hexagonal NiCoMn2Ge2 [P-6m2] by r2SCAN → near-Fermi-level density of states (DOS, window half-width ≈ 0.2 eV) 0.525 states/eV per atom, near-EF spin polarization -30.33 %, maximum atom-resolved spin moment 3.433 μB
hexagonal tantalum(III) nitride [P63mc] by r2SCAN → elastic stiffness coefficient c13 215.1 GPa, elastic stiffness coefficient c33 549.1 GPa, elastic stiffness coefficient c44 57.33 GPa, Hill-averaged Poisson ratio 0.364, polycrystalline longitudinal sound velocity 5.427 km s⁻¹, polycrystalline transverse sound velocity 2.512 km s⁻¹
rhombohedral barium metatitanate [R3m] by LDA → mean high-frequency relative permittivity 5.583, orientationally averaged refractive index in the long-wavelength limit 2.363, extraordinary minus ordinary refractive index -0.145 [experiment: BaTiO3 (P4mm): electronic permittivity = 5.8 (square of refractive index), size of the birefringence = 0.056 (single crystal, at 546 nm, 298 K); BaTiO3 (perovskite): refractive index = 2.4 (single crystal, n0)]
rhombohedral IrFe [R-3m] by PBEsol → maximum atom-resolved spin moment 2.541 μB
monoclinic InSc3N4 [C2/m], biaxially strained by -1.5% in the (001) plane, cell otherwise fixed by PBE → avg. NN distance rNN 2.219 Å, d_min(N–first shell) 2.200 Å, largest N–ligand distance in the first coordination shell 2.340 Å
orthorhombic ReMo2WS8 [Imm2], under biaxial strain of +0.8% in the (010) plane by GFN1-xTB (tight binding) (remark: doubtful: it relaxed to a cell whose proportions differ from the given one's by over 8%) → near-Fermi-level density of states (DOS, window half-width ≈ 0.4 eV) 0.238 states/eV per atom, E(ε) − E(0) 1.198 meV atom⁻¹, mean in-plane stress σ∥ (positive = tensile) 1.424 GPa
monoclinic Sn3CO8 [C2] by PBE → calculated lowest direct bandgap 1.810 eV
trigonal Zn2Cd2Se2TeS [P3m1] by r2SCAN → minimum optical phonon frequency ω_min at the Γ point (imaginary modes negative) 28.32 cm-1
gallium monotelluride, atomically thin sheet by PBEsol → minimum optical phonon frequency ω_min at the Γ point (imaginary modes negative) 43.67 cm-1
Hg2STe [P-4m2] by PBE+D3 → minimum optical phonon frequency ω_min at the Γ point (imaginary modes negative) 10.93 cm-1
rhombohedral FeNi3 [R-3m], P = 6 GPa by WC → net magnetization 1.08 μ_B/atom [experiment: FeNi3 (Pm-3m) at ambient pressure: saturation moment per atom = 1.183 μB (magnetic induction)]
monoclinic AlSc2YN4 [Cm], under biaxial strain of -1.5% in the (100) plane by r2SCAN → largest Al–ligand distance in the first coordination shell 2.148 Å, out-of-plane strain ε⊥ for the (100) orientation 0.593 %